{"formula": "SnAl₂", "sg": "I4/mmm, #139", "case": "on the lattice of GaAl2", "xc": "GGA-PBE", "mean nearest-neighbour (NN) spacing [angstrom]": 2.758, "average nearest-neighbor distance at the 12-coordinate Sn site [angstrom]": 2.958}
{"formula": "PtPdGeSi", "sg": "Pm, #6", "xc": "GGA-PBEsol", "E_form [eV per atom]": -0.60}
{"formula": "lead scandium antimonate (Pb₂ScSbO₆)", "sg": "Amm2, #38", "xc": "RPBE", "volume [Å³ per atom]": 14.7}
{"formula": "W3Co3GeSi2", "sg": "P-62m", "xc": "SevenNet-0 (machine-learned potential)", "min. optical phonon freq. at Γ (imag. as negative) [1/cm]": 47.08}
{"formula": "Mg₄Cr₂O₇", "sg": "Cmce, #64", "xc": "PBE+U", "E_form [eV per atom]": -2.55}
{"formula": "NiPdSi₂", "sg": "P2₁, #4", "xc": "GGA-PBEsol", "average nearest-neighbor distance at the 13-coordinate Ni site [angstrom]": 2.675}
{"formula": "YZr₄Ni₅Sn₅", "sg": "R3m, #160", "xc": "GGA-PBE", "largest single-site spin moment (m_max) [μ_B]": 0.000}
{"formula": "CrWN₂", "sg": "P3̄m1, #164", "xc": "GGA-PBE", "remark": "doubtful", "volume [Å³ per atom]": 9.2}
{"formula": "Mg2PdAl", "sg": "F-43m", "xc": "GGA-PBEsol", "E_form [eV per atom]": -0.40}
{"formula": "InSc₃N₄", "sg": "Pmm2, #25", "case": "+2% biaxial strain in the (001) plane", "xc": "r²SCAN", "elastic strain energy [meV per atom]": 7.111, "average in-plane stress (σxx + σyy)/2 (tensile > 0) [GPa]": 4.043}
{"formula": "ScGa₂In₃N₆", "sg": "C2/m, #12", "case": "+2% uniaxial strain along [001]", "xc": "GGA-PBEsol", "direction-averaged hole mass mh (harmonic mean) [m_0]": 0.609, "elastic strain energy [meV per atom]": 3.936, "stress along the uniaxial loading direction (positive for tension) [GPa]": 5.608}
{"formula": "NbNO", "sg": "I4₁md, #109", "case": "+2% uniaxial strain along [110]", "measured": "NbNO (P21/c): band gap = 2.1 eV (film)", "xc": "GW (G0W0 from PBE)", "calculated band gap [eV]": 1.78}